According to PBEsol+U, NdTeF (Cmme) has a largest local spin magnetic moment μ_spin of 2.942 Bohr magnetons.

At the r²SCAN level, Sr2OIBr (Ima2) (-0.75% equibiaxial strain in (100)) shows a low-frequency dielectric constant of 10.6.

At the PET-OMAD-S (machine-learned potential) level, AlWTi2 (P4/mmm) (remark: without LO-TO splitting) shows an ω_max(Γ) of 312 cm-1.

According to PET-MAD-S 1.6+D3(BJ) (machine-learned potential), monoclinic gallium monotelluride (remark: without LO-TO splitting) has an ω_max(Γ) of 294 cm-1. Experimentally, GaTe (C2/m) has a highest zone-centre phonon of 284 cm⁻¹ (Raman scattering).

At the BLYP level, AgBa2 (I4/mmm) (remark: doubtful: it relaxed to a cell whose proportions differ from the given one's by over 8%) shows a compression modulus of 22 GPa.

According to r²SCAN, CaAl2O4 (Fd-3m) has a low-frequency dielectric constant of 9.6.

According to r2SCAN+SOC, KRbS5 (Cm) (1.5 GPa) has a calculated min. direct gap of 1.669 eV.

At the sX-LDA level, cubic perovskite FeBaO3 (3 GPa) shows a calculated band gap of 0.00 eV.